Computed values

We ran DFT (PBEsol) on Cd₃Hg₃SeS₂Te₃ [#8] (remark: doubtful) and found that its isotropic shear modulus μ (Hill approximation) is 12.81 GPa, its Hill-averaged Young's modulus is 35.21 GPa, its Poisson's ratio ν_H in the Hill approximation is 0.375, its longitudinal wave velocity of the polycrystalline aggregate is 3.083 km s⁻¹, its polycrystalline transverse sound velocity is 1.380 km s⁻¹ and its Debye temperature Θ_D from the average sound velocity is 148.9 K.

When a neutral Au vacancy in Au3Cd [Pm-3m] (32-atom cell, Cd-rich) is calculated with DFT (PBE) (remark: doubtful), the E_f is 0.20 eV.

We ran SevenNet-0+D3(BJ) (machine-learned potential) on the (110) surface of HfSiO4 [I41/amd] (11.7 Å film) and found that its surface energy σ is 1.57 J/m2.

When NiAl (CsCl structure (B2), Pm-3m) is measured, the work function is 4.81 eV ((110) face, photoemission low-energy cutoff). We ran DFT (PBE) on a (001) slab of NiAl [#59] (15.3 Å film) and found that its work function Φ is 3.88 eV.

We ran DFT (PBE) on a neutral Rb vacancy defect in Rb₂SnF₆ [#147] (27-atom cell) and found that its mean outward NN displacement Δr around the defect is 0.070 Å and its maximum atomic displacement in the host lattice is 0.236 Å.

When K₂AgInCl₆ [#225] is calculated with DFT-LDA, the formation energy from the elements is -1.55 eV/atom.

When the (10-10) surface of MgAg [R-3m] (5.2 Å film) is calculated with DFT-LDA, the mean nearest-neighbour distance is 2.654 Å, the height difference between the highest and lowest nuclei in the film is 3.430 Å and the closest atom–atom distance is 2.597 Å.

We ran PET-OMat-S (machine-learned potential) on Sn replacing P in Ga₂PAs [#156] (1 in 9) and found that its ΔE_sub is 1.62 eV.

We ran HSE06 hybrid DFT on CsRbH2 [R-3m] and found that its calculated max. energy gap near E_F is 3.455 eV and its calculated energy gap between occupied and unoccupied states is 3.455 eV.

When Ge replacing Al (site 4 of 5) in TiMoAl₁₀ [#149] (1 in 30) is calculated with DFT (PBE) (remark: doubtful), the density of states within about 0.4 eV of the Fermi energy is 0.433 states/eV per atom.

When a (010) slab of Sc₂TiSiO₇ [#8] (13.0 Å film) is calculated with PW91, the IP is 6.08 eV.

We ran GLLB-SC on a sheet of Si5GeAs3P3 and found that its calculated band gap is 2.81 eV.

Experimentally, MgO (Fm-3m) has an electron affinity of 1 eV. We ran PBE0@PBE on a (001) slab of MgO [#225] (6.3 Å film) and found that its electron affinity (EA) is 1.12 eV.

When MoP2 [C2/m] is calculated with DFT (PBE) (remark: doubtful: it includes the strain energy of another functional's geometry), the formation energy from the elements is -0.51 eV/atom.

Experiment gives bulk Ge2SSe (alloy, Pnma) a band gap of 1.38 eV (polarised absorption and photoreflectance). We ran r2SCAN meta-GGA on a 2D sheet of Ge₂SSe [#11] (3 layers) and found that its calculated band gap is 1.30 eV.

When In replacing Sn (6-fold site) in Hf₃Sn₃N₈ [#166] (1 in 6) is calculated with PET-OMat-S (machine-learned potential), the ΔE_sub is 1.00 eV.